[LDA] LiPdGa2 in Fm-3m: calculated bandgap = 0.0 eV
[HSE06] LaPbSbO6 in P312, +2% biaxial strain in the (11-20) plane: calculated bandgap = 3.6 eV
[PBEsol] ZrTiGe2O8 in I-4: calculated bandgap = 2.7 eV
[GW (G0W0@r²SCAN)] chalcopyrite ZnSiAs2 in I-42d: calculated bandgap = 1.7 eV; vs observed: band gap 1.7 eV (chalcopyrite, 298 K)
[r2SCAN] Li2PbS3 in Imm2, fixed Li2SnS3 cell: calculated bandgap = 1.3 eV
[HSE06] Nb4Ta4SiGe3 in Amm2: calculated bandgap = 0.0 eV
[HSE06] Sn2CuIn in P4/mmm: calculated bandgap = 0.0 eV
[r²SCAN+rVV10] W4Si3Ge in C2/m: calculated bandgap = 0.0 eV
[HSEsol] KNO2 in Amm2: calculated bandgap = 4.0 eV
[revPBE0] LiLa2AuO2Se2 in P-4m2, +0.8% biaxial strain in the (001) plane: calculated bandgap = 2.9 eV
[HSE06] Co2HfGa in P4/mmm, (001) in-plane biaxial strain of +3%: calculated bandgap = 0.0 eV
[LDA] TaSn in I4/mmm: calculated bandgap = 0.0 eV
[HSE06+D3(BJ)] VSnS2Se2 in P-3m1, (0001) in-plane biaxial strain of +1% (remark: doubtful): calculated bandgap = 0.5 eV
[HSE06] Sr6SeSTe4 in C2/m: calculated bandgap = 2.5 eV
[HSE06] NaMg3ZnPAs2 in Pmm2: calculated bandgap = 1.3 eV
[r²SCAN+SOC] ZrTi2Ru3 in P4/mmm: calculated bandgap = 0.0 eV
[PBE0] half-Heusler ZrPtSn: calculated bandgap = 1.9 eV
[HSE06] Be3N2 in P63/mmc: calculated bandgap = 4.7 eV; vs observed: Be3N2 (Ia-3): band gap 3.8 eV (film, ellipsometry)
[HSE06] Nb3Ir in Pm-3n, (001) biaxial strain, ε∥ = +1%, ε⊥ = 0: calculated bandgap = 0.0 eV; vs observed: unstrained Nb3Ir (A15, Pm-3n): band gap 0 eV (a metal, no gap)
[HSE06] Be2Sn2PAs3 in C2: calculated bandgap = 1.4 eV
[TASK] Ba2ZnH6 in P-3m1, +1.2% biaxial strain in the (0001) plane: calculated bandgap = 2.8 eV
[HSE12s+SOC] TaNbC2 in Pmmn: calculated bandgap = 0.0 eV
[PBEsol] YNi3Ag2 in P6/mmm: calculated bandgap = 0.0 eV
[HSE06] In3AlPSb3 in Amm2, on the lattice of In3AlAsSb3: calculated bandgap = 0.3 eV
[M05] Sr2Ca2I3Br5 in Cm: calculated bandgap = 6.2 eV
[HSE06] Hf2ZrGeO8 in I-42m: calculated bandgap = 6.0 eV
[PBEsol] Fe3Co4Ge2 in P-3m1: calculated bandgap = 0.0 eV
[HISS] CuZnScSe3 in Cm, on the lattice of CuZnGaSe3: calculated bandgap = 2.5 eV
[HSE06+D3(BJ)] LuAt3 in Cmcm, fixed LaAt3 cell: calculated bandgap = 2.1 eV
[HSE06] SrRhGeSi2 in I4mm: calculated bandgap = 0.0 eV
[HSE06] AlInN2 in P-4m2, ε = +3% along [100], all other strain components zero: calculated bandgap = 2.0 eV; vs observed: Al0.5In0.5N (alloy, wurtzite, P63mc): optical gap 2.56 eV (film, sputtered on sapphire, degenerate n-type 10^20-10^21 cm-3, Burstein-Moss shifted)
[HSE06] CoCu2Sn2 in P-6m2: calculated bandgap = 0.0 eV